Computed values

PET-OMAD-S (machine-learned potential) predicts that HfZrTiN₃ (I4mm) has a K_0 of 249 GPa.

DFT (PBEsol) predicts that Li₄ICl₃ (Pm3̄m) has a K_0 of 30 GPa.

PET-OMAD-S (machine-learned potential) gives AlAg (P4/mmm) a K_0 of 99 GPa.

DFT (PBE) predicts that YScCu₂ (Fm3̄m) has a K_0 of 79 GPa.

PET-OMAD-S (machine-learned potential) gives CaCu5-type YCu₅ a K_0 of 113 GPa.

PET-OMat-S (machine-learned potential) gives LaScO₃ (P6̄m2) a K_0 of 108 GPa.

DFT (PBEsol) predicts that HfZrAlN₃ (I4mm) has a K_0 of 261 GPa.

DFT (PBEsol) predicts that TaTiMo (P3m1) has a K_0 of 194 GPa.

DFT (PBEsol) predicts that tetragonal Pt₂Si has a K_0 of 231 GPa.

DFT (PBEsol) predicts that TaSiC₂ (P4̄m2) has a K_0 of 218 GPa.

DFT (PBEsol) predicts that GaAlN₂ (R3m) (+1% uniaxial strain along [1-100]) has a K_0 of 191 GPa.

DFT (PBEsol) gives ScInN2 (R-3m) (-2.4% biaxial strain in the (10-10) plane) a K_0 of 225 GPa.

PET-OMAD-S (machine-learned potential) gives BaAlGeH (P3m1) a K_0 of 47 GPa.

DFT (PBEsol) predicts that AlZrC₂ (R3̄m) has a K_0 of 205 GPa.

DFT (PBEsol) gives TiTaN (P3m1) a K_0 of 247 GPa.

In experiments on MgSe (Fm-3m), the bulk modulus is 62.8 GPa (powder, energy-dispersive X-ray diffraction under pressure). DFT (PBEsol) gives rocksalt MgSe (Fm3̄m) a K_0 of 66 GPa.